Formula	Symmetry	System	experiment	Functional	Remark	Result
(11-20) Sc<sub>4</sub>InBiN<sub>2</sub> surface	#187	4.9 Å slab	-	DFT-HSE06	doubtful: it includes the strain energy of another functional's geometry	surface energy σ 1.3 J/m^2
14H-PbI<sub>2</sub>	#156	two-dimensional crystal, thickness of 2 layers	PbI2 (R-3m): band gap 2.8 eV (film, 2 layers, scanning tunnelling spectroscopy)	DFT-HSE06	-	calculated minimum vertical band gap 3.215 eV
In<sub>5</sub>S<sub>7</sub>	#12	-	-	PET-MAD-S 1.6 (machine-learned potential)	without LO-TO splitting	top zone-centre optical mode 321 1/cm
SrMgIn3	F222	-	-	DFT-HSE06	-	Debye temperature derived from elastic moduli 248.6 K
In3GaTeSe3	Pmn21	neutral Ga-on-Se antisite (site 3 of 3), 32-atom cell, from the pure elements	-	PET-OMat-S+D3(BJ) (machine-learned potential)	-	formation enthalpy 2.8 eV
Fe15Pd	Pm-3m	neutral Pd-on-Fe antisite (site 1 of 4), 32-atom cell	-	r2SCAN+rVV10	-	mean density of states in a window of roughly ±0.4 eV centred on E<sub>F</sub> 0.596 states/eV per atom; spin polarization ratio near the Fermi energy -56.58 %; M<sub>tot</sub> per cell 79.26 μ_B; maximum atom-resolved spin moment 2.929 μ_B
K<sub>7</sub>TaAs<sub>4</sub>	#31	neutral point defect v<sub>As</sub> (8-fold site), 24 atoms/cell	-	DFT-PBEsol	-	M<sub>tot</sub> per cell 1 μ_B; maximum atom-resolved spin moment 0.193 μ_B
YSc6N7	Immm	S substituting for N (site 4 of 4), 1 in 14	-	r2SCAN+D3(BJ)	-	calculated largest E<sub>g</sub> near the Fermi energy 0.413 eV; calculated occupied-unoccupied gap 0.000 eV
(0 0 1) CaAgF<sub>4</sub> surface	#88	10.1 Å slab	-	DFT-r2SCAN	-	⟨d<sub>NN</sub>⟩ 2.118 Å; film thickness (nucleus to nucleus) 8.556 Å; minimum interatomic distance 2.039 Å
Co<sub>4</sub>ZnGa<sub>3</sub>	#123	neutral point defect Ga<sub>Co</sub> (next to 4 Ga and 4 Zn), 32 atoms/cell	-	DFT-PBEsol	-	mean density of states in a window of roughly ±0.4 eV centred on E<sub>F</sub> 0.574 states/eV per atom; spin polarization ratio near the Fermi energy 2.01 %; maximum atom-resolved spin moment 0.239 μ_B
CoPdNi4	P3m1	-	-	EAM (force field)	-	mean atomic volume 12 Å³/atom
(0 0 1) Ca<sub>4</sub>IrZn surface	#15	11.0 Å slab	-	DFT-HSE06	doubtful: it includes the strain energy of another functional's geometry	surface energy σ 0.8 J/m^2
Mg<sub>4</sub>Pd<sub>5</sub>Au	#123	-	-	DFT-PBEsol	doubtful: the cell is unstable against strain in DFT	elastic tensor component C<sub>11</sub> 99.22 GPa; elastic tensor component C<sub>12</sub> 136.5 GPa; elastic tensor component C<sub>13</sub> 100.3 GPa; elastic tensor component C<sub>33</sub> 179.7 GPa; elastic tensor component C<sub>44</sub> 65.94 GPa
InAl3As3Sb	P3m1	(11-20) surface, 8.3 Å film	-	DFT-HSE06	-	surface energy σ 0.5 J/m^2
ScInS<sub>3</sub>	#9	point defect Cl<sub>S</sub> (next to 2 In and 1 Sc), 1 out of 18	-	r2SCAN+D3(BJ)	-	substitution energy 0.5 eV
CsAuTe	-	(001)-oriented film, around 14 Å in thickness	-	HSE12s	-	calculated minimum vertical band gap 1.849 eV
Pd2AgZn	P4/mmm	-	-	MACE-MPA-0 (machine-learned potential)	-	Voigt–Reuss–Hill shear modulus 43.60 GPa; Young's modulus (Voigt–Reuss–Hill average) 116.7 GPa; elastic tensor component C<sub>11</sub> 169.7 GPa; elastic tensor component C<sub>12</sub> 80.78 GPa; elastic tensor component C<sub>13</sub> 109.4 GPa; elastic tensor component C<sub>33</sub> 141.2 GPa
Nb5Ir4Rh	P4/mmm	-	-	SG4	doubtful: it includes the strain energy of another functional's geometry	ΔH<sub>f</sub> -0.5 eV atom⁻¹
(1 0 1) NbV<sub>5</sub>W<sub>4</sub> surface	#123	12.0 Å slab	-	N12	-	workfunction 3.6 eV
rhombohedral La₂FeSnO₆	R3̄	(112̄0) surface plane, 11.6 Å film	-	DFT-r2SCAN	not the ground state	⟨d<sub>NN</sub>⟩ 2.060 Å; film thickness (nucleus to nucleus) 10.80 Å; minimum interatomic distance 1.876 Å
Y<sub>3</sub>PdAuAgIn<sub>3</sub>	#143	neutral point defect In<sub>Y</sub>, 27 atoms/cell	-	DFT-r2SCAN	-	average nearest-neighbor outward relaxation at the defect site -0.016 Å; largest displacement magnitude among host-lattice atoms 0.122 Å
(11-20) Sr<sub>2</sub>PdAl surface	#160	17.4 Å slab	-	HSE03	-	calculated band gap 0.0 eV
(11-20) Nb<sub>3</sub>VGa<sub>2</sub>C<sub>2</sub> surface	#156	4.6 Å slab	-	r2SCAN+D3(BJ)	-	workfunction 3.8 eV
AuSnSbTe3	P21/m	(010) surface, 8.6 Å film	-	mTASK	-	calculated minimum vertical band gap 1.139 eV